orthorhombic Sc6CrIr5 in Immm, at 1.5 GPa; PET-OMat-S (machine-learned potential); volume: 16.8 Å³/atom
monoclinic RuCo6 in C2/m, -0.5% biaxial strain in the (100) plane; MACE-MPA-0 (machine-learned potential); volume: 11.4 Å³/atom
tetragonal IrCoAl2 in P4/mmm, +3% biaxial strain in the (001) plane; GGA-PBEsol; volume: 12.8 Å³/atom
fluorite-type PtAl2 in Fm-3m, +2% uniaxial strain along [111]; r²SCAN; volume: 17.2 Å³/atom [experiment: unstrained PtAl2 (Fm-3m): volume 17.20 Å³/atom (diffraction)]
orthorhombic Ag4IrPtNi2Al8 in Fmm2; GGA-PBEsol; volume: 14.7 Å³/atom
trigonal AuCuIn2Si4 in P3m1; GGA-PBEsol; volume: 18.8 Å³/atom
cubic Mg6BiSbN in F-43m, +3% biaxial strain in the (001) plane; PET-OMat-S (machine-learned potential); volume: 20.7 Å³/atom
tetragonal WIn2OF5 in I4mm; optPBE-vdW; volume: 19.2 Å³/atom